First-principles data

SnSi2Ge3C6 (Cm); PBEsol; volume 12 Å³/atom
AuYSe2 (P3m1); r2SCAN; volume 27 Å³/atom
Na3As-type Rb3As; PBE; volume 45 Å³/atom
cubic RbBH4 (F-43m); PBE (remark: doubtful); volume 15 Å³/atom
CoFe2Mn (P4mm); PBEsol; volume 11 Å³/atom
GaInSSe (P3m1); PBE+D3(BJ); volume 25 Å³/atom
zinc-blende GaP; PBEsol; volume 20 Å³/atom; vs measured: volume = 20.24 Å³/atom (diffraction)
alpha-CdSO4; PBE+D3; volume 13 Å³/atom; vs measured: volume = 12.12 Å³/atom (diffraction)
Ga2In2P3Sb (Pm); PBEsol; volume 25 Å³/atom
In4P2AsSb (Pmm2); BLYP; volume 32 Å³/atom
Fe (Fm-3m); EAM (force field); volume 12 Å³/atom; vs measured: volume = 11.58 Å³/atom (diffraction)
ordered Na0.5Li0.5Cl (P4/mmm); PET-OMat-S (machine-learned potential); volume 20 Å³/atom
TiTlKF6 (P3m1); PBE; volume 17 Å³/atom
Sn2PbCaCs4Br12 (I4/mmm); PBE; volume 41 Å³/atom
Ti6BGa2 (P-62m); r2SCAN; volume 15 Å³/atom
LuBiV2O8 (I-4); PBE+U; volume 13 Å³/atom
K3NaH4 (Pm-3m); PBEsol; volume 20 Å³/atom
Tl2Te5 (I4/m); MACE-MPA-0 (machine-learned potential); volume 35 Å³/atom
Lu4Ag2LiCuS8 (Cm); PBEsol; volume 20 Å³/atom
Ru2ThB2 (Fddd); PBEsol; volume 15 Å³/atom
TaWS3Se (C2/m); PBE+D3(BJ); volume 19 Å³/atom
RuMnAs (P-62m); SevenNet-l3i5 (machine-learned potential); volume 15 Å³/atom; vs measured: volume = 14.76 Å³/atom (diffraction)
FeNi (P4/nmm); MACE-MPA-0 (machine-learned potential); volume 12 Å³/atom; vs measured: FeNi (P4/mmm): volume = 11.49 Å³/atom (diffraction)
In (Fm-3m); LDA; volume 25 Å³/atom; vs measured: In (I4/mmm): volume = 26.02 Å³/atom (diffraction)